Simulation summary

formula, symmetry, system, method, remark, result, expt.
CdI2-type hafnium diselenide, -, -, rev-vdW-DF2, -, electron band mass 0.44 mₑ, -
trigonal lanthanum lutetium oxide (LaLuO3), "P3m1, No. 156", "(0001) biaxial strain, ε = +2.4%", PBE+D3(BJ), -, atomic volume 14.6 Å3/atom, -
SnSe, -, "sheet, +1.2% biaxial strain in its plane", DFT-LDA, -, calculated energy gap 0.78 eV, -
In2Ga2SSe3, P3m1, -1% biaxial strain in the (0001) plane, HSE06@PBE, -, calculated minimum direct energy gap 1.536 eV, -
orthorhombic sodium scandium arsenide (Na3ScAs2), "Cmmm, No. 65", at a pressure of 2 GPa, PW91, -, N(E) within ~0.2 eV of E_F 0.324 states/eV per atom, -
gamma-ZrH, P42/mmc, at 6 GPa, DFT (PBE), without LO-TO splitting, highest phonon wavenumber at q = 0 (without LO–TO splitting) 1383 cm^-1, -
hafnium zirconium tin selenide (HfZrSn2Se8), -, "2D sheet, uniaxially strained by -1.2% along a shortest lattice vector", optB88-vdW, doubtful, energy difference ΔE with respect to the unstrained lattice 1.283 meV atom⁻¹, -
tetragonal bismuth cadmium sulfide (Bi2CdS4), "I-42d, No. 122", at a pressure of 4 GPa, PET-OMat-S (machine-learned potential), -, atomic volume 24.4 Å3/atom, -
WSeO6, Pmma, -, MACE-MPA-0 (machine-learned potential), doubtful: it relaxed to a cell whose proportions differ from the given one's by over 8%; without LO-TO splitting, highest phonon wavenumber at q = 0 (without LO–TO splitting) 976 cm^-1, -
orthorhombic As1 In3 P2, "C2221, No. 20", -, DFT-LDA, doubtful: it includes the strain energy of another functional's geometry, energy relative to the C222 ordering -1.121 meV atom⁻¹, -
ordered GeTe0.75S0.25, -, 2D sheet, PBE0@PBE, -, ionization potential (IP) 4.85 eV, -
4H-SiC, P63mc, started as P63mc (form 2), DFT (PBE), -, crystallographic density D_x 3.172 g cm⁻³; mean nearest-neighbour (NN) spacing 1.894 Å; a-axis length 3.094 Å; cell length c 10.13 Å; smallest separation between any silicon atom and another atom 1.893 Å, "density = 3.2 g/cm³ (4H), a = 3.073, c = 10.053 Å (4H, 300 K, X-ray diffraction)"
ZrTi3Ge4Si4, C2, "+1% uniaxial strain along [001], other dimensions held", r2SCAN meta-GGA, -, N(E) within ~0.4 eV of E_F 0.349 states/eV per atom; energy difference ΔE with respect to the unstrained lattice 1.557 meV atom⁻¹; uniaxial normal stress (compression negative) 3.363 GPa, -
monoclinic gallium aluminum oxide (GaAlO3), "Cm, No. 8", "(001) biaxial strain, ε = -3%", DFT (PBEsol), -, atomic volume 9.6 Å3/atom, -
zinc-blende cadmium selenide, "F-43m, No. 216", -, r2SCAN meta-GGA, -, atomic volume 28.9 Å3/atom, CdSe (P63mc): volume = 28.05 Å³/atom (diffraction)
cubic ordered CdTe0.75Se0.25, "P-43m, No. 215", -, PET-OMat-S+D3(BJ) (machine-learned potential), without LO-TO splitting, highest phonon wavenumber at q = 0 (without LO–TO splitting) 167 cm^-1, -
Ga2AlP2Sb, I-4m2, -, PET-MAD-S 1.6 (machine-learned potential), -, formation energy from the elements -0.44 eV/atom, -
trigonal ordered HfSe1.5Te0.5, "P3m1, No. 156", "25% unlike-species pairs, P3m1 ordering", rev-vdW-DF2, -, N(E) within ~0.4 eV of E_F 0.176 states/eV per atom, -
MgGeN2, P3m1, +1% biaxial strain in the (0001) plane, PET-OMAD-S (machine-learned potential), without LO-TO splitting, highest phonon wavenumber at q = 0 (without LO–TO splitting) 800 cm^-1, -
RbRu2Ge2, Fddd, -2% biaxial strain in the (100) plane, DFT (PBE), -, a-axis length 6.971 Å; unit-cell edge length b 10.42 Å; cell length c 12.12 Å; crystallographic density D_x 6.533 g cm⁻³; mean nearest-neighbour (NN) spacing 2.589 Å; minimum distance from Ru to its nearest neighbors 2.406 Å, -
rutile ZnF2, P42/mnm, -, PBE+U, without LO-TO splitting, highest phonon wavenumber at q = 0 (without LO–TO splitting) 493 cm^-1, highest zone-centre phonon = 522 cm⁻¹ (polarized Raman scattering at room temperature)
Ge1 In1 Sb1 Te4, -, 2D sheet, DFT (PBE), doubtful, electron affinity χ 4.85 eV, -
R8 silicon, "R-3, No. 148", -, PET-MAD-S 1.6 (machine-learned potential), -, atomic volume 18.2 Å3/atom, Si (Fd-3m): volume = 20.02 Å³/atom (diffraction)
W2Se3S, Cm, -, rev-vdW-DF2, -, atomic volume 20.1 Å3/atom, -
cubic potassium vanadium hydride (KVH3), "Pm-3m, No. 221", -, HSE06 hybrid DFT, -, calculated energy gap 4.22 eV, -
orthorhombic tungsten molybdenum rhenium sulfide (W2MoReS8), "Pmm2, No. 25", -, r2SCAN meta-GGA, -, N(E) within ~0.4 eV of E_F 0.222 states/eV per atom, -
ZrHfSi4, C2/m, on the lattice of ZrTiSi4, r2SCAN meta-GGA, -, N(E) within ~0.4 eV of E_F 0.243 states/eV per atom, -
alpha-iron, -, -, SevenNet-l3i5 (machine-learned potential), -, G_VRH 56.68 GPa; Hill-averaged Young's modulus 143.7 GPa; elastic constant C11 134.7 GPa; elastic constant C12 87.26 GPa; elastic constant C44 100.2 GPa; polycrystalline Poisson's ratio ν (Hill average) 0.268, "shear modulus = 82 GPa (α, 293 K), Young's modulus = 211 GPa (ferrite (bcc), 293 K, dynamic technique), C11 = 242 GPa (bcc α), C12 = 141 GPa (α, single crystal), C44 = 112 GPa (bcc, extrapolated to 0 K), Poisson's ratio = 0.29 (polycrystal, 295 K)"
TiIrCoAl, P4mm, -, DFT (PBE), -, atomic volume 13.5 Å3/atom, -
ScSbSe2Te, -, sheet, HSEsol, doubtful, electron affinity χ 4.88 eV, -
Li4GeCS6, Cm, -, PBE+D3(BJ), doubtful, electron band mass 0.72 mₑ, -
alpha-chromia, -, +2.25% [11-20] uniaxial strain, DFT (PBEsol), -, a-axis length 4.852 Å; cell length c 13.60 Å; crystallographic density D_x 5.391 g cm⁻³; mean nearest-neighbour (NN) spacing 1.941 Å; minimum distance from O to its nearest neighbors 1.940 Å; maximum first-shell bond length around oxygen 2.003 Å, "unstrained Cr2O3 (R-3c): density = 5.22 g/cm³ (296 K, bulk); unstrained Cr2O3 (corundum, R-3c): a = 4.958 Å (298 K)"